Calculated properties

At the GGA-PBEsol level, InGa2AgSc4 (space group R-3m) shows a volume of 19.5 Å³ per atom.
According to SCAN+rVV10, MoAl (space group I41/amd) has a volume of 14.8 Å³ per atom.
According to r2SCAN meta-GGA, Cd5HgO6 (space group C2/m) has a volume of 13.4 Å³ per atom.
According to MS0, Ta2SrO6 (space group P-31m) (+2.4% (10-10) biaxial strain) has a volume of 15.0 Å³ per atom. In the lab, unstrained Ta2SrO6 (Pnma) shows a volume of 13.12 Å³/atom (diffraction).
At the GGA-PBEsol level, MnNiSi (space group P63/mmc) (at 6 GPa) shows a volume of 10.8 Å³ per atom.
At the MACE-MPA-0+D3(BJ) (machine-learned potential) level, PNO2F6 (space group C2/m) (+2% (001) biaxial strain) shows a volume of 13.4 Å³ per atom.
According to TM, Pd2PTe3 (space group P-3m1) has a volume of 22.2 Å³ per atom.
At the GGA-PBEsol level, Ga2Cu2ZrHf (space group P-6m2) (25% unlike-species pairs, P-6m2 ordering) shows a volume of 15.9 Å³ per atom.
At the r2SCAN meta-GGA level, Ga3Nb4 (space group P6/mmm) shows a volume of 16.4 Å³ per atom.
At the HSE06 hybrid DFT level, GaInO3 (space group C2/c) shows a volume of 12.3 Å³ per atom. Measurements on GaInO3 (P63/mmc) find a volume of 11.42 Å³/atom (diffraction).
According to GGA-PBEsol, AuScCaSe3 (space group P21/m) has a volume of 21.8 Å³ per atom.
According to PET-OMat-S (machine-learned potential), brunogeierite (GeFe2O4) (-1% (111) biaxial strain) has a volume of 10.9 Å³ per atom. As measured, unstrained GeFe2O4 (Fd-3m) has a volume of 10.63 Å³/atom (diffraction).